First-principles data

* KZnSb (No. 216): PET-OMat-S (machine-learned potential) average volume per atom 29 Å^3/atom [lab value: KZnSb (P63/mmc): volume = 31.24 Å³/atom (diffraction)]
* Co4Pt2Ni2AlSi3 (Fmm2): r2SCAN average volume per atom 13 Å^3/atom
* SrAg<sub>5</sub> (No. 216): r2SCAN+SOC average volume per atom 21 Å^3/atom [lab value: SrAg5 (P6/mmm): volume = 21.47 Å³/atom (diffraction)]
* KBrF<sub>2</sub> (No. 194): PBEsol average volume per atom 24 Å^3/atom